InLiSe$_2$ [P$\bar{3}$m1]
functional: HSE06
computed band gap: 1.96 eV
experiment: InLiSe2 (Pna21): band gap = 2.83 eV (300 K, UV-vis-NIR transmission)

CuMgPdPt [P4/nmm]
functional: r2SCAN
K$_0$: 152 GPa

CuLi$_5$N$_2$ [P6/mmm]
functional: r2SCAN
magnetization M: 0.00 Bohr magnetons per atom

BMg$_2$O$_5$Sc [P2/m]
functional: PBE
formation energy per atom: -2.88 eV per atom